Calculated properties

With r2SCAN meta-GGA, we obtain for Al$_{2}$S$_{3}$ (No. 122) a total magnetic moment per atom of 0.00 μ_B/atom.
Calculations on Sr$_{2}$MoO$_{4}$ (No. 139) with r2SCAN+U yield a bulk modulus B of 138 GPa.
With r2SCAN+rVV10, we obtain for Y$_{3}$BiO$_{6}$ (No. 1) a cell volume per atom of 15.4 Å^3/atom.
Calculations on GeS$_{2}$ (No. 64) (no spin) with r2SCAN+rVV10 yield an E$_{f}$ of -0.39 eV per atom. In the lab, GeS2 (phase not stated) shows a formation enthalpy of -125.4 kJ/mol (298 K).
With r2SCAN+U, we obtain for Ca$_{4}$Mg$_{3}$FeSi$_{8}$O$_{24}$ (No. 1) a rigidity modulus of 68 GPa and an E of 170 GPa.
With r2SCAN meta-GGA, we obtain for the (10$\bar{1}$) face of FeSi (No. 14) a work function of 4.61 eV.
With r2SCAN+U, we obtain for SrAcFeReO6 (P4/mmm) a cell volume per atom of 12.7 Å^3/atom.
With r2SCAN meta-GGA, we obtain for Li$_{6}$Ba$_{6}$BeB$_{47}$ (No. 99) a cell volume per atom of 10.5 Å^3/atom.
With r2SCAN+rVV10, we obtain for Sc$_{2}$SiTe$_{5}$ (No. 12) a calculated minimum vertical gap between the valence and conduction bands of 0.67 eV.
With r2SCAN meta-GGA, we obtain for Ba$_{3}$MoTc$_{2}$O$_{9}$ (No. 194) an E$_{f}$ of -2.50 eV per atom.
With r2SCAN+rVV10, we obtain for Mg2Si3Te6S2 (C2) an E$_{f}$ of -0.47 eV per atom.
With r2SCAN meta-GGA, we obtain for LuFe$_{2}$GeC (No. 63) a cell volume per atom of 13.7 Å^3/atom.
Calculations on Pb$_{2}$AsI (No. 166) with HSE06 hybrid DFT yield a calculated energy band gap of 0.00 eV.
With r2SCAN+rVV10, we obtain for V$_{2}$Au$_{3}$P$_{3}$ (No. 11) a density of 10.75 g/cm3, a decomposition energy (negative if stable) of 97 meV atom⁻¹, a cohesive energy of 4.39 eV per atom and a total DOS at the Fermi energy of 0.32 per eV per atom.
With r2SCAN+rVV10, we obtain for the (151) face of Na$_{5}$Cd$_{4}$ReO$_{10}$ (No. 12) a valence band maximum below the vacuum level of 4.69 eV.
With r2SCAN meta-GGA, we obtain for Mo$_{3}$Co$_{2}$BeC (No. 227) a density of 8.68 g/cm3, a decomposition energy (negative if stable) of 26 meV atom⁻¹, a cohesive energy of 5.50 eV per atom and a total DOS at the Fermi energy of 0.66 per eV per atom.
Calculations on Ti$_{2}$TcO$_{6}$ (No. 162) with r2SCAN meta-GGA yield a bulk modulus B of 240 GPa.
With r2SCAN+rVV10, we obtain for NbCrP$_{3}$ (No. 11) a cell volume per atom of 15.2 Å^3/atom.
With r2SCAN+rVV10, we obtain for CuAuSe$_{2}$ (No. 131) (no spin) a cell volume per atom of 22.0 Å^3/atom.
Calculations on AlO(NO$_{3}$) (No. 31) (no spin) with r2SCAN+rVV10 yield a cell volume per atom of 10.8 Å^3/atom.
Calculations on GeSe (No. 11) with HSE06 hybrid DFT yield a calculated minimum vertical gap between the valence and conduction bands of 0.51 eV and a calculated band-gap energy (incl. SOC) of 0.41 eV. When GeSe (orthorhombic distorted rocksalt, Pnma) is measured, the band gap is 1.1 eV. When GeSe (orthorhombic layered, Pnma) is measured, the smallest direct gap is 1.21 eV (300 K, photoreflectance).
With r2SCAN meta-GGA, we obtain for Mg$_{5}$B$_{2}$ (No. 166) a cell volume per atom of 17.4 Å^3/atom.
With r2SCAN meta-GGA, we obtain for cubic double perovskite Sr$_{2}$AlTaO$_{6}$ an E$_{f}$ of -3.37 eV per atom.
With GGA-PBEsol, we obtain for CoRhGe (No. 62) a density of 10.38 g/cm3, a decomposition energy (negative if stable) of 84 meV atom⁻¹ and a total DOS at the Fermi energy of 0.78 per eV per atom.
With r2SCAN meta-GGA, we obtain for the (110) face of cubic perovskite LaCuO$_{3}$ (remark: may be polar) an E$_{surf}$ of 2.21 J/m2.
Calculations on Ta$_{4}$Ni$_{3}$PtB$_{4}$ (No. 6) with r2SCAN meta-GGA yield a bulk modulus B of 292 GPa.
Calculations on Ni$_{6}$CoMn$_{8}$O$_{23}$F (No. 1) with HSE06 hybrid DFT yield a calculated energy band gap of 2.30 eV.
With r2SCAN+rVV10, we obtain for Tl2HgSnTe4 (I-42m) a density of 7.90 g/cm3, a decomposition energy (negative if stable) of -17 meV atom⁻¹ and a cohesive energy of 2.66 eV per atom.
With r2SCAN meta-GGA, we obtain for B$_{3}$O$_{3}$N (No. 155) a density of 2.35 g/cm3, a decomposition energy (negative if stable) of 95 meV atom⁻¹ and a cohesive energy of 6.67 eV per atom.
Calculations on LaTa5N4 (C2/m) with r2SCAN meta-GGA yield a density of 13.36 g/cm3, a decomposition energy (negative if stable) of 64 meV atom⁻¹, a cohesive energy of 7.45 eV per atom and a total DOS at the Fermi energy of 0.38 per eV per atom.
Calculations on HoNiPb5 (Cm) with r2SCAN meta-GGA yield an E$_{f}$ of -0.18 eV per atom.
With r2SCAN meta-GGA, we obtain for TaAs (No. 194) a total magnetic moment per atom of 0.00 μ_B/atom.